Computed values

Task: estimate the GGA-PBEsol result for MnCoNi6 (R-3m) (at 16 GPa).
Answer: density of states within about 0.2 eV of the Fermi level 1.347 states/eV per atom, spin polarisation near the Fermi level -19.39 % and largest spin moment on one atom 2.862 μB

Q: What does GGA-PBEsol give for FePt2Ni9 intermetallic (P4/mmm) ((110) plane strained biaxially by +3%, remaining dimensions unchanged)?
A: The mean distance to the nearest neighbour is 2.516 Å, the shortest distance from Pt to its first shell of neighbours is 2.522 Å and the longest distance from Pt to its first shell of neighbours is 2.631 Å.

Task: estimate the GGA-PBEsol result for antifluorite potassium hexabromoosmate.
Answer: net magnetic moment 0.2 μB/atom

Q: What does PET-OMat-S (machine-learned potential) give for La2ScAlO6 (lanthanum scandium aluminum oxide) (P4/mmm)?
A: The lowest optical phonon at the zone centre (negative if imaginary) is -107.9 cm⁻¹.

Q: What does GGA-PBE give for LiBaLaHf3O9 (P3m1)?
A: The density is 7.476 g/cm³, the mean distance to the nearest neighbour is 2.129 Å, the lattice constant a is 5.838 Å, the lattice constant c is 7.243 Å and the mean distance from the Ba site to its 3 nearest neighbours is 2.831 Å.

Task: estimate the r²SCAN result for Ta2VC3 (tantalum vanadium carbide) (Immm) (+2.4% (001) biaxial strain).
Answer: longest distance from V to its first shell of neighbours 2.246 Å and strain normal to the (001) plane -1.380 %

Q: What does SevenNet-l3i5 (machine-learned potential) give for zinc-blende cadmium sulfide (F-43m) (uniaxially strained by -1% along [111]) (remark: without LO-TO splitting)?
A: The highest zone-center phonon frequency is 216 cm-1.
As measured, CdS (F-43m) has a highest zone-centre phonon of 246 cm⁻¹ (film, 4.1 nm, 100 K, in situ resonant Raman).

Q: What does DFT-LDA give for a sheet of Zr2SSe3?
A: The formation energy is -1.2 eV/atom.

Task: estimate the PET-MAD-S 1.6 (machine-learned potential) result for Y3Sc4GaN8 (yttrium scandium gallium nitride) (Pmmm) (uniaxially strained by +2% along [100]).
Answer: energy relative to the unstrained cell 4.668 meV/atom and uniaxial stress, positive in tension 5.913 GPa

Q: What does GGA-PBE give for BiGa4AlN6 (bismuth gallium aluminum nitride) (P3m1)?
A: The volume is 13 Å³/atom.

Task: estimate the HSE06@PBE result for SiO2 (Cmcm).
Answer: computed smallest direct gap 7.251 eV
As measured, SiO2 (P42/mnm) has an optical gap of 8.75 eV (single crystal, 290 K, optical absorption threshold).

Q: What does PET-OMat-S (machine-learned potential) give for LuRh2InBi intermetallic (I4mm) (remark: without LO-TO splitting)?
A: The highest zone-center phonon frequency is 205 cm-1.